Simulation summary

formula  space group  case  theory  remark  result  experimental value
Bi3AgO6  P2/m  -  HSE06  -  theoretical smallest direct gap 1.692 eV  -
YAP (yttrium orthoaluminate)  -  -  r²SCAN+D3(BJ)  -  atomic volume 10.1 Å³ per atom  YAlO3 (P63/mmc): volume = 12.34 Å³/atom (diffraction)
CNb2  P-3m1  -  BEEF-vdW  -  atomic volume 14.2 Å³ per atom  -
Al5P4As  R3m  -  LDA  -  enthalpy of formation -0.60 eV per atom  -
Al3Ru  P-3m1  -  optB88-vdW  -  electronic density of states near the Fermi level (within about 0.2 eV) 0.555 states/eV per atom  -
Ni2Ru2Mo  I4mm  -  HSE06  -  elastic stiffness constant C33 357.1 GPa; elastic stiffness constant C44 180.8 GPa; Poisson's ratio (Voigt–Reuss–Hill average) 0.318; aggregate compressional wave velocity VP 6.306 km s⁻¹; polycrystalline transverse sound velocity 3.260 km s⁻¹; elastic-constant Debye temperature TD 467.6 K  -
BAl5N4P2  P3m1  -  LDA  -  theoretical band gap 0.00 eV  -
Al2AsSb  P-4m2  -1.2% biaxial strain in the (001) plane  r2SCAN  -  frequency of the lowest Γ-point optical mode (negative values denote imaginary frequencies) 84.60 cm⁻¹; average lattice thermal conductivity at room temperature 54.57 W/mK; in-plane (⊥ c) lattice thermal conductivity at room temperature 56.49 W/mK; c-axis phonon thermal conductivity κph at room temperature 50.72 W/mK; isotopically pure lattice thermal conductivity κ_pure at room temperature, averaged over x, y and z 55.93 W/mK  -
Cd3Mg2S3Se2  R3m  (0001) biaxial strain, ε∥ = +3%, ε⊥ = 0  HSE06  -  nearest-neighbor distance averaged over all atoms 2.580 Å; shortest Se–X distance (X in the first shell) 2.614 Å; longest Se bond length in the first coordination shell 2.691 Å  -
Ca2N2S  C2/c  -  SevenNet-l3i5 (machine-learned potential)  -  compression modulus 62 GPa  -
Pd2ReTi3  P4/mmm  -  HISS  -  theoretical band gap 0.00 eV  -
Cu2BeGeSe4  I-4  -  r2SCAN  -  theoretical band gap 0.62 eV  -
SrAlGaSe4  Ama2  -  PBEsol  -  elastic-constant Debye temperature TD 237.3 K  -
copper thiophosphate  I-42m  -  MS0  -  atomic volume 17.1 Å³ per atom  Cu3PS4 (Pmn21): volume = 17.52 Å³/atom (diffraction)
Mg2HgZn2Te5  R3m  at 1 GPa  r2SCAN  -  atomic volume 31.3 Å³ per atom  -
Ta2VTiO8  Imm2  -  r2SCAN  -  magnetic moment per atom 0.25 μ_B/atom  -
Sr3PbSe4  Pmmm  -  r2SCAN  -  enthalpy of formation -1.95 eV per atom  -
ZnIr2Ti  P4/mmm  -  r²SCAN+SOC  -  theoretical band gap 0.00 eV  -
Zr4TiAg  P4/mmm  -  PBEsol  -  atomic volume 20.3 Å³ per atom  -
In2CH2  P-3m1  -  LDA  -  atomic volume 15.3 Å³ per atom  -
Cs2GeCl5I  I4mm  ε_biax = -0.75% in the (110) plane  PBEsol  -  atomic volume 31.6 Å³ per atom  -
B6NP5  Pmm2  -  HSE06  -  theoretical smallest direct gap 1.768 eV  -
Mo2SSe2Te  R3m  (0001) biaxial strain, ε∥ = +2.4%, ε⊥ = 0  r²SCAN+D3(BJ)  without LO-TO splitting  highest-frequency Γ mode without LO–TO splitting 417 cm⁻¹  -
In2Ca3O6  I4/mmm  -  vdW-DF2  -  frequency of the lowest Γ-point optical mode (negative values denote imaginary frequencies) -161.1 cm⁻¹  -